Calculations on Er<sub>2</sub>CoAl<sub>3</sub> (No. 194) with r2SCAN+DMFT at 600 K with a fixed double counting (remark: 4f levels left out) yield a percentage of magnetic-ion-derived states at the poorer edge of the DMFT gap E<sub>g</sub>, reported as 0 if E<sub>g</sub> is zero or set by a wide band of 0.00 %. Calculations on Mn<sub>2</sub>Fe<sub>3</sub>(22-1) (No. 15) with DFT-r2SCAN (remark: perhaps lowered by a distortion) yield an E<sub>surf</sub> of 1.8 J m-2. With DFT-r2SCAN, we obtain for breyite (calcium metasilicate) a modulus of rigidity (G) of 43 GPa and a Young modulus of 110 GPa. Calculations on Ta<sub>2</sub>Be(112) (No. 140) with DFT-r2SCAN yield an E<sub>surf</sub> of 3.0 J m-2. With r2SCAN+U, we obtain for Bi<sub>2</sub>NiO<sub>6</sub> (No. 136) a formation energy of -1.1 eV/atom. With DFT-r2SCAN, we obtain for TlNi<sub>2</sub>S<sub>2</sub> (No. 139) a V/N of 18 Å³/atom. Experiment gives it a volume of 18.36 Å³/atom (diffraction). With DFT-r2SCAN, we obtain for Hf4O (Cmce) a formation energy of -1.2 eV/atom. With DFT-r2SCAN, we obtain for AlSiSe (R-3m) a ρ of 3.07 g/cm^3, a signed distance to the hull of all other phases (positive above) of -25 meV atom⁻¹ and an atomization energy per atom of 4.18 eV/atom. With DFT-r2SCAN, we obtain for the (211) surface of Pb2ZrTiO6 (P4mm) an E<sub>surf</sub> of 1.0 J m-2. Calculations on CaAg<sub>2</sub>O<sub>4</sub> (No. 88) with DFT-HSE06 yield a calculated direct band gap of 2.60 eV. With r2SCAN+rVV10, we obtain for Sr<sub>2</sub>BN<sub>2</sub>F (No. 62) a magnetic moment of 0.0 μB per atom. Calculations on Y<sub>3</sub>CuSiS<sub>7</sub> (No. 173) with DFT-HSE06 yield a calculated bandgap energy of 2.8 eV. With DFT-PBEsol, we obtain for V<sub>5</sub>Ge<sub>4</sub> (No. 62) (remark: the magnetic order is undecided) a maximum local moment m<sub>max</sub> of 0.27 μ_B, a μ<sub>0M</sub> of 0.05 T, a Fermi-level spin polarization magnitude of 22 % and an energy of the lowest non-ferromagnetic order relative to the ferromagnetic state of 1 meV per magnetic atom. With r2SCAN+rVV10, we obtain for Cu<sub>6</sub>I<sub>5</sub>Br (No. 156) a formation energy of -0.2 eV/atom. With DFT-r2SCAN, we obtain for Fe<sub>4</sub>Pt (No. 166) a modulus of rigidity (G) of 80 GPa and a Young modulus of 210 GPa. With DFT-r2SCAN, we obtain for Lu<sub>6</sub>Ni<sub>2</sub>Ga (No. 71) a bulk modulus B of 70 GPa. With DFT-HSE06, we obtain for manganese antimonate (No. 162) a calculated direct band gap of 3.17 eV, a ρ of 5.96 g/cm^3 and a signed distance to the hull of all other phases (positive above) of 22 meV atom⁻¹. Measurements on MnSb2O6 (P321) find a band gap of 1.78 eV (nanostructure, photoacoustic spectroscopy). Calculations on La<sub>3</sub>AlO<sub>6</sub> (No. 36) with the RPA on the bulk modulus (on r2SCAN's orbitals) yield a bulk modulus K calculated within the RPA of 124.5 GPa. With DFT-r2SCAN, we obtain for SrY<sub>2</sub>Si<sub>3</sub>O<sub>10</sub> (No. 2) a magnetic moment of 0.0 μB per atom. With spin-polarised G0W0 from HSE06, we obtain for SrV<sub>3</sub>O<sub>8</sub> (No. 12) a HSE06+G0W0 offset of the lowest empty d level above the conduction band minimum of 0.00 eV. Calculations on the (105) surface of Ni3Rh4 (I4/mmm) with DFT-r2SCAN yield a work function φ of 4.8 eV. Calculations on bismuth copper oxyselenide (No. 129) with DFT-r2SCAN yield a magnetic moment of 0.0 μB per atom. Calculations on NaNi<sub>3</sub>O<sub>5</sub> (No. 62) with DFT-r2SCAN yield a calculated bandgap energy of 0.4 eV. Calculations on RbScS2 (R-3m) with the RPA on a second structure type (on r2SCAN's orbitals) yield a ΔE<sub>RPA</sub>(chalcopyrite) of 195 meV atom⁻¹ and a magnitude of the RPA energy difference from the chalcopyrite phase of 195 meV atom⁻¹.